Calculations on monoclinic LuYSi$_{2}$O$_{7}$ in C2/c with r2SCAN yield a calculated lowest direct band-gap energy E$_{dir}$ of 5.351 eV.
Calculations on In2GaAlO6 in R3 (+1.5% shear strain between [11-20] and [1-100]) with PBE0@PBE yield a calculated lowest direct band-gap energy E$_{dir}$ of 4.626 eV.
Calculations on Be3CdO4 in I-42m with HSE06 yield a calculated lowest direct band-gap energy E$_{dir}$ of 4.823 eV.
With HSE06@PBE, we obtain for Cd3SeTe2 in I-4m2 (-3.6% uniaxial strain along [100], other dimensions held) a calculated lowest direct band-gap energy E$_{dir}$ of 1.240 eV.
Calculations on a sheet of HfZrO3Te (-1% uniaxial strain along a shortest lattice vector) with HSE06@PBE yield a calculated lowest direct band-gap energy E$_{dir}$ of 2.186 eV.
Calculations on trigonal LaBiAl$_{2}$O$_{6}$ in P-3m1 with mBJ yield a calculated lowest direct band-gap energy E$_{dir}$ of 3.926 eV.
In experiments on Cs2SnPbI6 (alloy, Pnma), the band gap is 1.35 eV (film, optical absorption onset). Calculations on Cs2SnPbI6 in P4/m with HSEsol yield a calculated lowest direct band-gap energy E$_{dir}$ of 1.526 eV.
With HSE06@PBE, we obtain for orthorhombic ordered Tl$_{3}$Si$_{0.5}$Ge$_{0.5}$F$_{7}$ in Cmmm (at p = 3 GPa) a calculated lowest direct band-gap energy E$_{dir}$ of 4.481 eV.
With HSE06@PBE, we obtain for hexagonal GeSb$_{4}$Te$_{7}$ in P-3m1 (+2.4% biaxial strain in (0001), no Poisson relaxation) (remark: doubtful: the step to a band edge, which was taken from another method's bands, may not hold here) a calculated lowest direct band-gap energy E$_{dir}$ of 0.314 eV.
Measurements on SrTiO3 (Pm-3m) at ambient pressure find a smallest direct gap of 3.74 eV (photoelectrolysis quantum efficiency). Calculations on orthorhombic SrTiO$_{3}$ in Amm2 (at p = 4.5 GPa) with r2SCAN yield a calculated lowest direct band-gap energy E$_{dir}$ of 2.833 eV.
With r2SCAN+D3(BJ), we obtain for Mg6S3SeTe2 in P3m1 a calculated lowest direct band-gap energy E$_{dir}$ of 2.101 eV.
Calculations on rhombohedral TiGeO$_{4}$ in R-3m with SCAN yield a calculated lowest direct band-gap energy E$_{dir}$ of 4.488 eV.
Calculations on LiAuRe2O8 in I-4 with HSE06 yield a calculated lowest direct band-gap energy E$_{dir}$ of 2.305 eV.
With PBEsol, we obtain for monoclinic TaVO$_{5}$ in Pm a calculated lowest direct band-gap energy E$_{dir}$ of 1.404 eV.
Calculations on NaLaSn2O6 in Imm2 with HSE06@PBE yield a calculated lowest direct band-gap energy E$_{dir}$ of 3.828 eV.
Calculations on tetragonal ordered RbMg$_{0.5}$Zn$_{0.5}$F$_{3}$ in P4/mmm (+1.5% biaxial strain in (001), no Poisson relaxation) with HSE06@PBE yield a calculated lowest direct band-gap energy E$_{dir}$ of 8.008 eV.